DFT results

Q: What does PBEsol give for GaAlBP3 [P3m1, trigonal]?
A: The calculated smallest direct gap is 1.071 eV.

Q: What does HSE06 give for Rb3InI4 [Cmmm, orthorhombic]?
A: The calculated smallest direct gap is 3.760 eV.

Task: estimate the HSE06 result for coesite (SiO2) [C2/c, monoclinic] (-1.2% biaxial strain in the (100) plane).
Answer: calculated smallest direct gap 8.080 eV
Experimentally, unstrained SiO2 (P42/mnm) has an optical gap of 8.75 eV (single crystal, 290 K, optical absorption threshold).

Q: What does HSE06 give for In3GaP2Sb2 [Cm, monoclinic]?
A: The calculated smallest direct gap is 0.323 eV.

Q: What does HSE06 give for AlPS4 [I-4, tetragonal] (-3% biaxial strain in the (001) plane)?
A: The calculated smallest direct gap is 3.842 eV.

Task: estimate the SOGGA11-X result for HgZnTe2 [P-4m2, tetragonal] (+1.5% biaxial strain in the (001) plane).
Answer: calculated smallest direct gap 2.478 eV

Q: What does HISS give for HgIn4Sb4Se [R3m, rhombohedral] (on the lattice of HgIn4As4Se)?
A: The calculated smallest direct gap is 0.606 eV.

Q: What does HSE06 give for Ge2Si [I-4m2]?
A: The calculated smallest direct gap is 1.083 eV.